compound, space group, system, functional, remark, result, measured
tetragonal Hf3TiO8, "I-42m, #121", "ε_[110] = -2.4%, uniaxial", r2SCAN, -, cell length a 4.996 angstrom; lattice constant c 10.36 angstrom; density 9.143 g cm⁻³; mean nearest-neighbour distance 1.968 angstrom; shortest O nearest-neighbour distance 1.840 angstrom; maximum first-shell O–neighbour separation r_max 2.242 angstrom, -
orthorhombic HfPdSi, "Pnma, #62", -, PBEsol, -, density 11.01 g cm⁻³; mean nearest-neighbour distance 2.548 angstrom; cell length a 6.523 angstrom; lattice parameter b 3.849 angstrom; lattice constant c 7.521 angstrom; avg. NN distance at the Pd site (6 neighbors) 2.603 angstrom, "a = 6.57, b = 3.874, c = 7.565 Å (diffraction, on the paper's own axes)"
rhombohedral LiNO3, "R-3c, #167", -, PBE+D3, -, calculated minimum direct band gap 3.223 eV, -
WSSe, -, "sheet, biaxial strain ε∥ = +0.8%", GFN1-xTB (tight binding), without LO-TO splitting, highest Γ-point phonon frequency 418 1/cm, -
monoclinic SnSi7C8, "Cm, #8", -, PBEsol, -, average volume per atom 11 Å3/atom, -
tetragonal La2MnSb4, "P-4m2, #115", applied [100]–[001] shear of +1.8%, PBEsol, -, mean nearest-neighbour distance 2.916 angstrom; shortest Sb nearest-neighbour distance 2.568 angstrom; maximum first-shell Sb–neighbour separation r_max 3.382 angstrom, -
hexagonal Ta2NbP3, "P-6m2, #187", -, PBE, -, density 9.483 g cm⁻³; mean nearest-neighbour distance 2.543 angstrom; cell length a 3.325 angstrom; lattice constant c 10.02 angstrom; avg. NN distance at the P site (6 neighbors) 2.544 angstrom, -
rhombohedral SnHfO3, "R-3, #148", (0001)-plane biaxial strain: +3%, LDA, doubtful: it relaxed to a cell whose proportions differ from the given one's by over 8%, average electron effective mass 0.98 m_e, -
hexagonal diamond Si, P63/mmc, -1% uniaxial strain along [1-100], SCC-DFTB (tight binding), -, average volume per atom 20 Å3/atom, "unstrained Si (Fd-3m): volume 20.02 Å³/atom (298 K, diffraction)"
HfZrO4, P-4m2, -, HSE06+D3(BJ), -, calculated E_gap 5.9 eV, -
SnSi6Ge7, R3, -, PET-OMat-S (machine-learned potential), -, Hill shear modulus 47.66 GPa; Young's modulus (Voigt–Reuss–Hill average) 115.7 GPa; elastic stiffness c11 137.5 GPa; elastic stiffness c12 36.04 GPa; elastic stiffness c13 28.03 GPa; elastic stiffness c33 146.5 GPa, -
tetragonal ZrSiTe, "P4/nmm, #129", lattice parameters set to ZrSiSe values, PBEsol, -, electronic DOS in a window of about ±0.2 eV centered on the Fermi energy 0.272 states/eV per atom; Hill shear modulus 102.2 GPa; Young's modulus (Voigt–Reuss–Hill average) 256.3 GPa; elastic stiffness c11 277.5 GPa; elastic stiffness c12 131.6 GPa; elastic stiffness c13 130.2 GPa, -
trigonal Mg2ZnO3, "P-3m1, #164", (0001)-plane biaxial strain: -2.4%, PET-OMat-S (machine-learned potential), -, average volume per atom 9 Å3/atom, -
rhombohedral InGa3AlP5, "R3m, #160", -, PBEsol, -, frequency of the lowest Γ-point optical mode (negative values denote imaginary frequencies) 46.60 1/cm, -
monoclinic KNaH2Se2, "Pm, #6", -, PBE, -, hole effective mass (harmonic mean over directions) 0.782 m_e, -
PbCNi3, Pm-3m, on the lattice of MgCNi3, LDA, -, "largest local spin magnetic moment μ_spin 0.000 μB; Voigt-Reuss-Hill Poisson ratio ν_VRH 0.379; speed of sound (longitudinal, polycrystalline) 5.827 km s⁻¹; aggregate shear-wave velocity VS 2.570 km s⁻¹; Debye temperature (elastic) 395.2 K", -
rhombohedral Au5Sn, "R32, #155", (10-10)-plane biaxial strain: +0.8%, r2SCAN, -, average volume per atom 18 Å3/atom, unstrained Au5Sn (R32): volume 17.88 Å³/atom (diffraction)
TaNbO5, C2/m, -, HSE06@PBE, -, calculated E_gap 3.7 eV, -
orthorhombic SrPbSiGeO6, "Pmmm, #47", (001)-plane biaxial strain: +3%, PBEsol, -, elastic strain energy 24.52 meV/atom; average in-plane stress (tensile positive) 11.85 GPa, -
orthorhombic TiTaO4, "Cmmm, #65", -, PBEsol, -, electronic DOS in a window of about ±0.2 eV centered on the Fermi energy 0.562 states/eV per atom; spin polarization near the Fermi level 41.78 %; largest local spin magnetic moment μ_spin 0.322 μB, -
monoclinic MgCdZnO3, "P2_1, #4", (001)-plane biaxial strain: -1.5%, r2SCAN, -, elastic strain energy 3.121 meV/atom; average in-plane stress (tensile positive) -2.439 GPa, -
BiFeO3, R3m, -, r2SCAN, -, average electron effective mass 1.78 m_e, -
PbSiP2, R3m, +1.6% biaxial strain in the (0001) plane, optB88-vdW, -, calculated minimum direct band gap 0.463 eV, -
Mn4InAlB4, Cmmm, +0.75% shear strain between [001] and [100], PET-OMat-S (machine-learned potential), -, elastic strain energy 0.226 meV/atom; shear stress component 1.000 GPa, -